Computed values

ZnMgO₂ in R-3m, #166 / r²SCAN+D4 (remark: doubtful: it includes the strain energy of another functional's geometry) / formation energy per atom -2.35 eV per atom
NbMo₂TiS₈ in P3m1, #156 / GFN1-xTB (tight binding) / electronic DOS in a window of about ±0.4 eV centered on the Fermi energy 0.431 states/eV per atom
AsI₃ in R-3, #148, +2% strain applied along the [1-100] axis / LAK / hole conductivity effective mass (directional harmonic mean) 1.870 m_e
Ga4PAs3 in P3m1 / revPBE / atomic volume 23.7 Å³ per atom
HfFe5Sn2Ge2 in Cm, +3% biaxial strain in the (100) plane / PBE / net magnetic moment μ 0.88 Bohr magnetons per atom
NaAgO in P4/mmm, #123, at 2.5 GPa / PBEsol / calculated density 5.533 g/cc / average nearest-neighbor distance ⟨d_NN⟩ 2.126 Å / mean bond length between the Na site and its 2 nearest neighbours 2.335 Å
PbGePAs in R3m, on the lattice of PbSnPAs / r²SCAN / calculated energy gap 0.00 eV
Sr2AlBiO6 in Fm-3m / PBE / calculated energy gap 0.00 eV
HfAl₂SrO₆ in Imm2, #44, (001) plane strained biaxially by +1.6% / PBE0@PBE / calculated energy gap 6.69 eV
GaIn₃S₄ in Cmmm, #65 / PET-MAD-S 1.6 (machine-learned potential) / atomic volume 21.9 Å³ per atom
Hg₆S₂Se₃Te in P3m1, #156, (0001) plane strained biaxially by +1% / r²SCAN / cell parameter a 4.398 Å / lattice constant c 21.24 Å / calculated density 7.618 g/cc / average nearest-neighbor distance ⟨d_NN⟩ 2.646 Å / shortest Te–X distance (X in the first shell) 2.788 Å / distance from tellurium to the furthest atom in its first coordination sphere 2.850 Å
Zn₂CdMgSe₄ in Pm, #6 / PBE0 / calculated energy gap 2.82 eV
C14 ScFe2 in P63/mmc, -2% biaxial strain in the (10-10) plane / PET-OMat-S (machine-learned potential) / atomic volume 13.6 Å³ per atom; vs expt.: unstrained ScFe2 (Fd-3m): volume 14.53 Å³/atom (diffraction)
TiTaC2 in R-3m, -1.5% biaxial strain in the (0001) plane / PET-OMat-S (machine-learned potential) / atomic volume 10.5 Å³ per atom
CoFe₅B₆ in Amm2, #38, (100) plane strained biaxially by +1.2% / PBE / net magnetic moment μ 0.56 Bohr magnetons per atom
GaAlO3 in R3c / rSCAN / calculated direct band gap 4.396 eV; vs expt.: GaAlO3 (alloy, R-3c): band gap 6.45 eV (film, XPS energy-loss onset)